Q: What does r2SCAN give for MnP-type NiSi?
A: The volume is 11.9 Å3/atom.
When it is measured, the volume is 12.10 Å³/atom (diffraction).

Q: What does PET-OMat-S+D3(BJ) (machine-learned potential) give for trigonal Ac₂O₃ (P3̄m1, trigonal)?
A: The volume is 17.3 Å3/atom.
Experimentally, Ac2O3 (P-3m1) has a volume of 18.16 Å³/atom (diffraction).

Task: estimate the PBEsol result for anatase-type ZrO₂.
Answer: volume 14.2 Å3/atom
As measured, ZrO2 (P21/c) has a volume of 11.74 Å³/atom (diffraction).

Q: What does PBEsol give for cubic CaMnCr₄Se₈ (F4̄3m, cubic) (+0.5% strain applied along the [111] axis)?
A: The volume is 22.1 Å3/atom.

Task: estimate the r2SCAN+D3(BJ) result for hexagonal WSnS₂Se₂ (P6̄m2, hexagonal).
Answer: volume 21.6 Å3/atom

Task: estimate the rev-vdW-DF2 result for tetragonal V₂Sn (I4/mmm, tetragonal).
Answer: volume 15.7 Å3/atom

Q: What does r2SCAN give for tetragonal TbRu₂B₂ (I4/mmm, tetragonal)?
A: The volume is 14.7 Å3/atom.

Q: What does r2SCAN give for La2AgIn3 (P3m1) (at 3 GPa)?
A: The volume is 26.6 Å3/atom.

Task: estimate the mBEEF result for orthorhombic YBiO₂Se (Cmcm, orthorhombic).
Answer: volume 18.1 Å3/atom

Task: estimate the r2SCAN+rVV10 result for monoclinic Ba₄Cu₂Sb₃P (Cm, monoclinic).
Answer: volume 32.5 Å3/atom

Task: estimate the MS0 result for CsOsF6 (R-3).
Answer: volume 18.1 Å3/atom

Q: What does optPBE-vdW give for tetragonal Sr₃Al₂O₆ (I4/mmm, tetragonal)?
A: The volume is 13.3 Å3/atom.